{"formula": "Zn8Ta7O24(AsO4)", "sg": "Cm", "xc": "r2SCANh", "cell volume per atom [Å³ per atom]": 13}
{"formula": "Mg2OSe", "sg": "P4/nmm", "xc": "r2SCAN+rVV10", "cell volume per atom [Å³ per atom]": 15}
{"formula": "h-TmMnO3", "xc": "r2SCAN", "cell volume per atom [Å³ per atom]": 12}
{"formula": "CuPdS2", "sg": "P42/mmc", "xc": "r2SCAN", "cell volume per atom [Å³ per atom]": 18}
{"formula": "Al15TiW8O48", "sg": "P312", "xc": "r2SCAN", "cell volume per atom [Å³ per atom]": 9}
{"formula": "TiVC2", "sg": "C2/m", "case": "no spin", "xc": "r2SCAN", "cell volume per atom [Å³ per atom]": 9}
{"formula": "monoclinic K2SnCl6", "xc": "r2SCAN", "cell volume per atom [Å³ per atom]": 29, "experiment": "K2SnCl6 (P4/mnc): volume 27.61 Å³/atom (diffraction)"}
{"formula": "LaZnTl", "sg": "P63/mmc", "xc": "r2SCAN", "cell volume per atom [Å³ per atom]": 26}
{"formula": "Y3GaTe2", "sg": "C2/m", "xc": "r2SCAN+rVV10", "cell volume per atom [Å³ per atom]": 28}
{"formula": "SrGa2Br6", "sg": "R3", "xc": "r2SCAN", "cell volume per atom [Å³ per atom]": 37}
{"formula": "LaPdTl", "sg": "P-62m", "xc": "r2SCAN", "cell volume per atom [Å³ per atom]": 25, "experiment": "volume 24.02 Å³/atom (diffraction)"}
{"formula": "Mg3In2Se6", "sg": "R-3m", "xc": "r2SCAN+rVV10", "cell volume per atom [Å³ per atom]": 25}
{"formula": "Sm2O2Te", "sg": "I4/mmm", "xc": "HSE06+D3", "cell volume per atom [Å³ per atom]": 19, "experiment": "volume 20.23 Å³/atom (diffraction)"}
{"formula": "calcite-type CoCO3", "xc": "r2SCAN", "cell volume per atom [Å³ per atom]": 9, "experiment": "volume 9.39 Å³/atom (diffraction)"}
{"formula": "Pd2Te", "sg": "Cmc21", "xc": "r2SCAN", "cell volume per atom [Å³ per atom]": 19}
{"formula": "2H-WSe2", "xc": "optB88-vdW", "cell volume per atom [Å³ per atom]": 21, "experiment": "volume 20.26 Å³/atom (diffraction)"}
{"formula": "La17Sn6ReO36", "sg": "P1", "xc": "r2SCAN", "cell volume per atom [Å³ per atom]": 18}
{"formula": "ScBe2", "sg": "P6/mmm", "case": "spin polarization neglected", "xc": "r2SCAN+rVV10", "cell volume per atom [Å³ per atom]": 14}
{"formula": "Ag4Cd3Al", "sg": "P4/mmm", "xc": "r2SCAN", "cell volume per atom [Å³ per atom]": 18}
{"formula": "AuHg4I2", "sg": "I4/mmm", "xc": "r2SCAN+rVV10", "cell volume per atom [Å³ per atom]": 33}
{"formula": "MnFe8", "sg": "Fmmm", "xc": "r2SCAN", "cell volume per atom [Å³ per atom]": 12}
{"formula": "Ba3Rh4Zn4", "sg": "I-43m", "xc": "r2SCAN", "cell volume per atom [Å³ per atom]": 22}
{"formula": "Bi2Sn2S5", "sg": "P-3m1", "xc": "vdW-DF-cx", "cell volume per atom [Å³ per atom]": 25}
{"formula": "HfGeTe3", "sg": "Pnma", "xc": "r2SCANh", "cell volume per atom [Å³ per atom]": 33}
{"formula": "La15Cu16ScO48", "sg": "R3", "xc": "r2SCAN+U", "cell volume per atom [Å³ per atom]": 11}
{"formula": "PbYCuS3", "sg": "Pnma", "xc": "r2SCAN+rVV10", "cell volume per atom [Å³ per atom]": 21}
{"formula": "CoHf6N4", "sg": "Cmcm", "xc": "r2SCAN", "cell volume per atom [Å³ per atom]": 13}
{"formula": "Ca4Al2Si2O11", "sg": "C2", "xc": "r2SCAN+rVV10", "cell volume per atom [Å³ per atom]": 11}
{"formula": "KBiF6", "sg": "P42/mcm", "xc": "r2SCAN+rVV10", "cell volume per atom [Å³ per atom]": 17, "experiment": "KBiF6 (P-4c2): volume 17.33 Å³/atom (diffraction)"}
{"formula": "Nb2Ni5", "sg": "Ibam", "xc": "r2SCAN", "cell volume per atom [Å³ per atom]": 13}
{"formula": "NaV3O7", "sg": "Pnma", "xc": "r2SCANh", "cell volume per atom [Å³ per atom]": 12}
{"formula": "Mg2HgS3", "sg": "Cmc21", "xc": "r2SCAN+rVV10", "cell volume per atom [Å³ per atom]": 23}